Calculated properties

According to PBEsol, Co2PtNi (P4/mmm, #123) has an orbital part of the moment on the most strongly magnetic element of 0.090 μB.

At the PET-OMat-S (machine-learned potential) level, SrEu2Al6Ge6 (P-31m, #162) shows a lowest zone-center optical phonon frequency (negative if imaginary) of 66.48 cm-1.

At the r2SCAN level, Cu3Ti-type Cu3Sn shows an average volume per atom of 14.1 Å³ per atom. As measured, it has a volume of 14.05 Å³/atom (diffraction).

According to LAK, Ba2LuWO6 (P4/mmm) has a computed bandgap of 0.00 eV.

At the r²SCAN+rVV10 level, foordite SnNb2O6 shows a formation enthalpy of -2.69 eV per atom.

According to LDA, Ti3VO8 (C222, #21) has a computed bandgap of 0.00 eV.

At the MACE-MPA-0 (machine-learned potential) level, V2WNb2 (R-3m, #166) (in the unit cell of V2WMn2) shows an elastic stiffness c44 of 49.77 GPa, a Poisson's ratio from the Hill-averaged bulk and shear moduli of 0.442, a longitudinal sound speed in the polycrystalline material of 6.272 km s⁻¹, a S-wave velocity of the polycrystalline material of 2.017 km s⁻¹ and a Debye temperature from elastic wave velocities of 290.4 K.

According to LAK, Ca2Al3GaTe8 (C2, #5) (remark: doubtful: it includes the strain energy of another functional's geometry) has a formation enthalpy of -0.78 eV per atom.

At the HSE12s level, NaAgGa2Se4 (I-42m, #121) shows a computed minimum direct band gap of 1.586 eV.

At the r2SCAN level, Ga2AlB2P5 (R3m) (+2% uniaxial strain along [0001], other dimensions held) shows a directionally averaged hole effective mass (harmonic mean) of 0.314 m_e, a strain energy of 5.312 meV/atom and a uniaxial tensile stress (negative in compression) of 5.041 GPa.

At the HSE06+D3 level, SeOH2 (Pca21, #29) shows an average volume per atom of 13.4 Å³ per atom.

At the PBEsol level, MnAuIn (I4mm, #107) shows a magnetic moment per atom of 1.20 μB/atom.

At the r2SCAN level, HfTi3Co2Au2 (Cm, #8) shows an average volume per atom of 15.8 Å³ per atom.

According to r2SCAN, K2TeBr4I2 (C2/m, #12) (-3% (010) biaxial strain) has an average electron effective mass of 0.53 m_e.

According to PET-OMat-S (machine-learned potential), VMoP2 (P63/mmc, #194) has a lowest zone-center optical phonon frequency (negative if imaginary) of 130.2 cm-1.

According to PET-OMat-S (machine-learned potential), PdCoIn4 (P4/mmm, #123) has a B0 of 78 GPa.

According to TASK, La3Zr3Pd8 (R3, #146) has a density of states N(E) averaged over approximately EF ± 0.4 eV of 0.574 states/eV per atom.

At the PET-OMAD-S (machine-learned potential) level, Au3Ag4Si (P4/mmm, #123) (at 9 GPa) shows an average volume per atom of 15.5 Å³ per atom.

According to mBEEF, ScInGaTiO6 (R3, #146) (in the unit cell of ScInGaCrO6) has a magnetic moment per atom of 0.10 μB/atom.

According to HSE06+D3(BJ), C16H6F4N2O2 (P21/c, #14) (at 4 GPa) (remark: doubtful: the cell isn't fully relaxed) has an average volume per atom of 8.8 Å³ per atom. When C16H6F4N2O2 (P21/c) at ambient pressure is measured, the volume is 10.29 Å³/atom (100 K, diffraction).

At the HISS level, Mg2RuCu (P4/mmm, #123) (+2% (110) biaxial strain) shows a density of states N(E) averaged over approximately EF ± 0.2 eV of 0.310 states/eV per atom, an average vF of 5.970 10⁵ m/s, a strain energy of 6.817 meV/atom and an average in-plane stress (σxx + σyy)/2 (tensile > 0) of 3.596 GPa.

At the MACE-MPA-0 (machine-learned potential) level, NbCrP (P-62m, #189) shows a lowest zone-center optical phonon frequency (negative if imaginary) of 142.5 cm-1.

At the LDA level, HfSn2S2Te2Se2 (C2/m, #12) shows a density of states N(E) averaged over approximately EF ± 0.2 eV of 0.275 states/eV per atom.

At the r²SCAN+rVV10 level, TiTaSnS6 (Cm, #8) shows a formation enthalpy of -1.13 eV per atom.

At the r2SCAN level, V2Pd3Au3 (Fmmm, #69) shows a formation enthalpy of -0.18 eV per atom.

At the MACE-MPA-0 (machine-learned potential) level, Mn6B2Si (Immm, #71) shows a formation enthalpy of -0.38 eV per atom.

According to r2SCAN, VW2Se4Te2 (P3m1, #156) has a magnetic moment per atom of 0.11 μB/atom.

At the PBEsol level, Ge2TeS3 (C2) shows an average volume per atom of 26.2 Å³ per atom.

At the M06-SX level, NiAs-type MgTe (+4.5% equibiaxial strain in (0001), other strain components zero) shows a computed minimum direct band gap of 2.126 eV, a directionally averaged hole effective mass (harmonic mean) of 0.291 m_e, a strain energy of 37.35 meV/atom and an average in-plane stress (σxx + σyy)/2 (tensile > 0) of 4.682 GPa. In experiments on unstrained MgTe (F-43m), the band gap is 3.67 eV (2 K).

According to PBEsol, FeAuBi4 (P2/m, #10) has a formation enthalpy of 0.11 eV per atom.

At the r²SCAN+D3(BJ) level, AsSe (C2/c, #15) (at 3 GPa) (remark: doubtful) shows an average electron effective mass of 0.50 m_e.

According to HSE06, BaAu2HfSe4 (I222, #23) has an average volume per atom of 29.5 Å³ per atom.